We ran DFT-r2SCAN on monoclinic C6 Hf1 Si4 Ti1 (space group Cm, no. 8) and found that its formation energy from the elements is -0.2 eV atom⁻¹. When orthorhombic Ga5 N4 P1 (space group Imm2, no. 44) is calculated with r2SCAN+SOC (remark: doubtful: it includes the strain energy of another functional's geometry), the formation energy from the elements is -0.5 eV atom⁻¹. We ran PET-OMat-S (machine-learned potential) on orthorhombic Ca2 Ni1 Rh1 Zn1 (space group Imm2, no. 44) and found that its average volume per atom is 20 Å³/atom. We ran PET-MAD-S 1.6 (machine-learned potential) on Pd9AlIn2 (space group Immm) (+2.4% biaxial strain in the (001) plane) and found that its average volume per atom is 16 Å³/atom. When monoclinic Hf1 Se6 Ti1 (space group Pm, no. 6) (fixed HfTiS6 cell) is calculated with rVV10 (remark: without LO-TO splitting), the highest phonon wavenumber at q = 0 (without LO–TO splitting) is 312 cm⁻¹. When MgTlBiCl6 (space group P312) is calculated with PET-OMat-S (machine-learned potential), the average volume per atom is 32 Å³/atom. We ran DD-RSH-CAM on Ga3AlN4 (space group I-42m) (+2.4% biaxial strain in the (001) plane) and found that its calculated smallest direct gap is 3.770 eV. In the lab, Ga3AlN4 (alloy, P63mc) shows a band gap of 3.95 eV (film, 106 nm, 300 K, spectroscopic ellipsometry). We ran HSE12s+SOC on BaPt4Ga (space group F-43m) and found that its calculated Eg is 0.0 eV. When BaLaS2F (space group P4/nmm) (+1% biaxial strain in the (100) plane) is calculated with DFT-PBEsol, the average volume per atom is 25 Å³/atom. We ran optB88-vdW on orthorhombic O2 Si1 (space group C2221, no. 20) and found that its average volume per atom is 14 Å³/atom. As measured, it has a volume of 15.08 Å³/atom (diffraction). When tetragonal Bi1 In3 Te4 (space group I4/mmm, no. 139) is calculated with mBEEF (remark: doubtful), the N(E) within ~0.2 eV of EF is 0.510 states/eV per atom. When tetragonal Hf1 N2 Sr1 (space group P4/nmm, no. 129) is calculated with DFT-r2SCAN, the average volume per atom is 17 Å³/atom. We ran SevenNet-0 (machine-learned potential) on Na2HgSiS3Se (space group Cm) (on the lattice of Ag2HgSiS3Se) (remark: doubtful: a control may not isolate what it is meant to, or may not be quite as described; without LO-TO splitting) and found that its highest phonon wavenumber at q = 0 (without LO–TO splitting) is 504 cm⁻¹. When cubic Co4 Ga1 Y1 (space group F-43m, no. 216) (uniaxial strain ∥ [001]: -2%) is calculated with AM05, the net spin moment is 0.8 μB per atom. As measured, unstrained Co4 Ga1 Y1 (alloy, P6/mmm) has a saturation moment per atom of 0.7167 μB (4 K, magnetisation to 9 T). We ran DFT-PBEsol on BeZn4SSe4 (space group R3m) (on the lattice of BeCd4SSe4) and found that its calculated smallest direct gap is 0.844 eV. When cubic Ba1 La2 Se4 (space group Fd-3m, no. 227) is calculated with MN15, the calculated Eg is 4.2 eV.